(10-10) SnAlMo3Nb3 surface [R3, no. 146] / r²SCAN+rVV10 / surface energy 2.76 J/m^2
BaBiO3 [Pm-3m] / PBEsol / formation energy from the elements -1.87 eV atom⁻¹
(10-12) AlFe3Nb2 surface [P63/mmc, no. 194] / r2SCAN / workfunction 3.91 eV
GdBiO3 [R-3] / HSE06 / computed smallest direct band-gap energy E_g,dir 3.89 eV / computed band gap with SOC 3.68 eV; vs lab value: GdBiO3 (fluorite-type cubic, Fm-3m): band gap = 2.25 eV (powder, UV-Vis diffuse reflectance)
Nb5Sb4 [I4/m, no. 87] / PBEsol / bulk modulus B 109 GPa
ZrBaN2 [P4/nmm, no. 129] / a model fitted to full electron-phonon transport (PBEsol, on bands fitted to HSE06's, with spin-orbit coupling) (remark: not converged) / maximum p-type power factor (direction-averaged, from a model fitted to full matrix elements) 4.5 μW/(cm K²)
(131) Y5Ge6 surface [Cmmm, no. 65] / r2SCAN / surface energy 0.89 J/m^2
MgFe(CO3)2 [R-3] / r²SCAN+U / bulk modulus B 121 GPa